Within SCAN+rVV10, C2H9N4O4P in No. 9 (at 1 gigapascals) is found to have a computed smallest direct gap of 5.510 eV.
GeGaBiSe in No. 156 was studied in LDA (VWN), where its computed smallest direct gap equals 0.324 eV.
Cs2SiF6 in No. 225 was studied in DFT-PBEsol, where its computed smallest direct gap equals 7.235 eV.
Pb3Zn3S2Se4 in P-3m1 was studied in DFT-HSE06 (remark: doubtful: the gap is so narrow that the bands may be crossed or inverted), where its computed smallest direct gap equals 0.978 eV.
SrAl2S4 in I422 (on the lattice of BaAl2S4) was studied in DFT-HSE06, where its computed smallest direct gap equals 4.846 eV.
hexagonal WO3 in No. 191 (-1% biaxial strain parallel to (11-20)) was studied in DFT-PBEsol, where its computed smallest direct gap equals 1.330 eV. In the lab, unstrained WO3 (P21/c) shows a smallest direct gap of 3.5 eV (direct optical gap, photoelectrochemical).
Within DFT-HSE06, calcium aluminum sulfide (CaAl2S4) in No. 97 (+1.6% strain applied along the [100] axis) is found to have a computed smallest direct gap of 4.785 eV. Experimentally, unstrained CaAl2S4 (Fddd) has a band gap of 4.63 eV (single crystal, 300 K, optical energy gap).
Within evGW0@PBEsol, indium gallium aluminum nitride (InGa3Al2N6) in No. 21 (-3% biaxial strain parallel to (001)) is found to have a computed smallest direct gap of 3.096 eV.
calcium cadmium phosphide (CaCd2P2) in No. 164 was studied in GW (G0W0@PBE), where its computed smallest direct gap equals 1.528 eV. When it is measured, the band gap is 1.58 eV (powder, photoluminescence).
Within DFT-HSE06, Al7P4Sb3 in No. 146 (-3% biaxial strain parallel to (11-20)) is found to have a computed smallest direct gap of 1.928 eV, a hole mass (harmonic mean over directions) of 0.368 m_e, an energy relative to the unstrained cell of 20.88 meV/atom and a mean in-plane stress, positive in tension of -4.737 GPa.
lead scandium bismuth oxide (Pb2ScBiO6) in No. 148 (+1.5% axial strain along [0001] at fixed cross-section) was studied in HSE12, where its computed smallest direct gap equals 3.142 eV.
Within DFT-HSE06, lithium niobium oxide (Li3NbO4) in No. 217 is found to have a computed smallest direct gap of 5.646 eV, a shear modulus (Hill average) of 64.06 GPa, a Young's modulus (Hill average) of 159.4 GPa, an elastic constant C11 of 153.8 GPa, an elastic constant C12 of 78.69 GPa and an elastic constant C44 of 91.64 GPa.